Crystal & Symmetry & measured & Functional & Remark & Result \\
\hline
B3 ZnO & - & ZnO (hexagonal, P63mc): Young's modulus 122 GPa (293 K, polycrystal average from single-crystal data); ZnO (wurtzite, P63mc): shear modulus 45 GPa & DFT (LDA) & - & isotropic shear modulus μ (Hill approximation) 42.36 GPa; Hill Young's modulus EH 117.0 GPa; elastic tensor component C11 190.2 GPa; elastic tensor component C12 149.2 GPa; elastic tensor component C44 68.60 GPa \\
InYAuAg & F4̄3m, no. 216 & - & PET-OMAD-S (machine-learned potential) & - & isotropic shear modulus μ (Hill approximation) 25.15 GPa; Hill Young's modulus EH 69.10 GPa; elastic tensor component C11 108.3 GPa; elastic tensor component C12 82.86 GPa; elastic tensor component C44 39.53 GPa; Poisson's ratio from the Hill-averaged bulk and shear moduli 0.374 \\
K2ScInCl6 & R-3 & - & DFT-PBEsol & - & isotropic shear modulus μ (Hill approximation) 5.63 GPa; Hill Young's modulus EH 15.32 GPa; elastic tensor component C11 32.67 GPa; elastic tensor component C12 19.30 GPa; elastic tensor component C13 12.94 GPa; elastic tensor component C33 19.63 GPa \\
ordered ZrSi₀.₂₅Ge₀.₇₅Te₀.₅Se₀.₅ & Fmm2, no. 42 & - & MACE-MPA-0 (machine-learned potential) & doubtful: it relaxed to a cell whose proportions differ from the given one's by over 8% & isotropic shear modulus μ (Hill approximation) 74.18 GPa; Hill Young's modulus EH 178.8 GPa; maximum zone-centre vibrational frequency of the computational cell 253.6 cm^-1; enthalpy of mixing ΔH_mix from the P4mm end members Zr₂Si₂TeSe and Zr₂Ge₂TeSe 3.444 meV atom⁻¹; Poisson's ratio from the Hill-averaged bulk and shear moduli 0.205; polycrystalline P-wave velocity 5.351 km s⁻¹ \\
TaNbCo6Al4 & I4/mmm & - & PET-OMat-S (machine-learned potential) & - & isotropic shear modulus μ (Hill approximation) 95.73 GPa; Hill Young's modulus EH 245.2 GPa; maximum zone-centre vibrational frequency of the computational cell 387.0 cm^-1; enthalpy of mixing ΔH_mix from the P4/mmm end members NbCo₃Al₂ and TaCo₃Al₂ -0.021 meV atom⁻¹; Poisson's ratio from the Hill-averaged bulk and shear moduli 0.281; polycrystalline P-wave velocity 6.197 km s⁻¹ \\
Nb2Co3NiSi4 & C222 & - & SevenNet-0 (machine-learned potential) & - & isotropic shear modulus μ (Hill approximation) 34.69 GPa; Hill Young's modulus EH 98.41 GPa; maximum zone-centre vibrational frequency of the computational cell 523.9 cm^-1; enthalpy of mixing ΔH_mix from the I4/mmm end members NbNi₂Si₂ and NbCo₂Si₂ 6.578 meV atom⁻¹; Poisson's ratio from the Hill-averaged bulk and shear moduli 0.418; polycrystalline P-wave velocity 6.027 km s⁻¹ \\
Cr3FeAl4 & P4/mmm & - & PET-OMat-S (machine-learned potential) & not the ground state & isotropic shear modulus μ (Hill approximation) 78.01 GPa; Hill Young's modulus EH 193.2 GPa; elastic tensor component C11 187.5 GPa; elastic tensor component C12 88.86 GPa; elastic tensor component C13 96.09 GPa; elastic tensor component C33 172.0 GPa \\
Ti₂RuNiAl₂ & P6̄m2, no. 187 & - & PET-OMat-S (machine-learned potential) & - & isotropic shear modulus μ (Hill approximation) 26.84 GPa; Hill Young's modulus EH 75.84 GPa; elastic tensor component C11 229.8 GPa; elastic tensor component C12 135.1 GPa; elastic tensor component C13 104.4 GPa; elastic tensor component C33 178.3 GPa \\
ordered Sn₀.₅Ge₀.₅AsSe & Pnna, no. 52 & - & PET-OMat-S+D3(BJ) (machine-learned potential) & - & isotropic shear modulus μ (Hill approximation) 14.89 GPa; Hill Young's modulus EH 37.85 GPa; maximum zone-centre vibrational frequency of the computational cell 295.7 cm^-1; enthalpy of mixing ΔH_mix from the Pnna end members GeAsSe and SnAsSe 4.999 meV atom⁻¹; Poisson's ratio from the Hill-averaged bulk and shear moduli 0.271 \\
ordered BaAl₁.₅Ga₀.₅Se₄ & Pm, no. 6 & - & PET-OMat-S (machine-learned potential) & - & isotropic shear modulus μ (Hill approximation) 14.36 GPa; Hill Young's modulus EH 36.43 GPa; maximum zone-centre vibrational frequency of the computational cell 413.4 cm^-1; enthalpy of mixing ΔH_mix from the Cccm end members BaGa₂Se₄ and BaAl₂Se₄ 0.657 meV atom⁻¹; Poisson's ratio from the Hill-averaged bulk and shear moduli 0.268; polycrystalline P-wave velocity 3.305 km s⁻¹ \\
Ca₄GeS₅ & I4, no. 79 & - & PET-MAD-S 1.6 (machine-learned potential) & - & isotropic shear modulus μ (Hill approximation) 34.95 GPa; Hill Young's modulus EH 85.72 GPa; elastic tensor component C11 113.1 GPa; elastic tensor component C12 24.46 GPa; elastic tensor component C13 17.30 GPa; elastic tensor component C33 125.3 GPa \\
ordered CsK₀.₅Rb₀.₅Se₀.₂₅S₀.₇₅ & Fmm2, no. 42 & - & PET-MAD-S 1.6+D3(BJ) (machine-learned potential) & - & isotropic shear modulus μ (Hill approximation) 5.37 GPa; Hill Young's modulus EH 14.57 GPa; maximum zone-centre vibrational frequency of the computational cell 175.4 cm^-1; enthalpy of mixing ΔH_mix from the P4̄m2 end members Cs₂KRbS₂ and Cs₂KRbSe₂ 2.087 meV atom⁻¹; Poisson's ratio from the Hill-averaged bulk and shear moduli 0.357; polycrystalline P-wave velocity 2.745 km s⁻¹ \\
La₂RhCuC & P4/mmm, no. 123 & - & PET-MAD-S 1.6 (machine-learned potential) & - & isotropic shear modulus μ (Hill approximation) 34.37 GPa; Hill Young's modulus EH 92.47 GPa; elastic tensor component C11 172.2 GPa; elastic tensor component C12 46.33 GPa; elastic tensor component C13 46.45 GPa; elastic tensor component C33 297.9 GPa \\
pyrite-type SnO₂ & - & SnO2 (P42/mnm): shear modulus 101 GPa (single crystal, Voigt-Reuss-Hill average of ultrasonic elastic constants), Young's modulus 233 GPa, Poisson's ratio 0.29 (single crystal, Voigt-Reuss-Hill average of ultrasonic elastic constants) & PET-OMAD-S (machine-learned potential) & - & isotropic shear modulus μ (Hill approximation) 101.2 GPa; Hill Young's modulus EH 260.3 GPa; elastic tensor component C11 324.7 GPa; elastic tensor component C12 141.9 GPa; elastic tensor component C44 108.3 GPa; Poisson's ratio from the Hill-averaged bulk and shear moduli 0.286 \\
SrHN & I4mm, no. 107 & - & PET-OMAD-S (machine-learned potential) & - & isotropic shear modulus μ (Hill approximation) 25.79 GPa; Hill Young's modulus EH 67.70 GPa; elastic tensor component C11 126.7 GPa; elastic tensor component C12 24.12 GPa; elastic tensor component C13 27.80 GPa; elastic tensor component C33 129.0 GPa \\
B3AlP3Sb & Cm & - & DFT-PBEsol & - & isotropic shear modulus μ (Hill approximation) 89.83 GPa; Hill Young's modulus EH 216.5 GPa; Poisson's ratio from the Hill-averaged bulk and shear moduli 0.205; empirically predicted hardness HV 13.56 GPa; polycrystalline P-wave velocity 8.013 km s⁻¹ \\